DFT results

[G0W0@r2SCAN] B1 Mo1 Te3 (P-3m1), start: r²SCAN: minimum direct gap from r²SCAN-based G₀W₀ = 1.30 eV, G₀W₀/r²SCAN gap difference E_g(direct) − E_g(fundamental) = 0.08 eV
[G0W0@r2SCAN] Ga4Sb3Se4 (P312), start: r²SCAN: minimum direct gap from r²SCAN-based G₀W₀ = 1.29 eV, G₀W₀/r²SCAN gap difference E_g(direct) − E_g(fundamental) = 0.00 eV
[G0W0@r2SCAN] Nd3 Rb3 S5 Se1 (P6_3), start: r²SCAN (remark: 4f levels left out): minimum direct gap from r²SCAN-based G₀W₀ = 4.34 eV, G₀W₀/r²SCAN gap difference E_g(direct) − E_g(fundamental) = 0.32 eV
[G0W0@r2SCAN] ZnAl2GeAs4 (Cmc21), start: r²SCAN: minimum direct gap from r²SCAN-based G₀W₀ = 1.16 eV, G₀W₀/r²SCAN gap difference E_g(direct) − E_g(fundamental) = 0.12 eV
[G0W0@r2SCAN] L21 Fe2TiSi, start: r²SCAN: minimum direct gap from r²SCAN-based G₀W₀ = 0.91 eV, G₀W₀/r²SCAN gap difference E_g(direct) − E_g(fundamental) = 0.04 eV [observed: Fe2TiSi (full Heusler L2_1, Fm-3m): band gap 0.4 eV (film, 300 K, optical absorption)]
[G0W0@r2SCAN] half-Heusler HfPtSn, start: r²SCAN: minimum direct gap from r²SCAN-based G₀W₀ = 2.38 eV, G₀W₀/r²SCAN gap difference E_g(direct) − E_g(fundamental) = 1.21 eV
[G0W0@r2SCAN] Ga2 Mg1 Se3 Te1 (P1), start: r²SCAN: minimum direct gap from r²SCAN-based G₀W₀ = 3.08 eV, G₀W₀/r²SCAN gap difference E_g(direct) − E_g(fundamental) = 0.00 eV
[G0W0@r2SCAN] Na5 P3 Si1 (P2_1/c): minimum direct gap from r²SCAN-based G₀W₀ = 2.58 eV, G₀W₀/r²SCAN gap difference E_g(direct) − E_g(fundamental) = 0.06 eV
[G0W0@r2SCAN] Ag1 Lu5 O18 Y6 (Cm), start: r²SCAN: minimum direct gap from r²SCAN-based G₀W₀ = 2.74 eV, G₀W₀/r²SCAN gap difference E_g(direct) − E_g(fundamental) = 0.07 eV
[G0W0@r2SCAN] O4 Ta1 Y1 (I4_1/amd): minimum direct gap from r²SCAN-based G₀W₀ = 6.73 eV, G₀W₀/r²SCAN gap difference E_g(direct) − E_g(fundamental) = 0.00 eV [observed: O4 Ta1 Y1 (C2/c): optical gap 5.0 eV (single crystal, absorption edge from Tauc plots of polarized transmittance)]
[G0W0@r2SCAN] Cd1 Te2 (Pa-3), start: r²SCAN: minimum direct gap from r²SCAN-based G₀W₀ = 1.39 eV, G₀W₀/r²SCAN gap difference E_g(direct) − E_g(fundamental) = 0.27 eV
[G0W0@r2SCAN] La3 S6 Sb1 (P6_3), start: r²SCAN: minimum direct gap from r²SCAN-based G₀W₀ = 3.04 eV, G₀W₀/r²SCAN gap difference E_g(direct) − E_g(fundamental) = 0.13 eV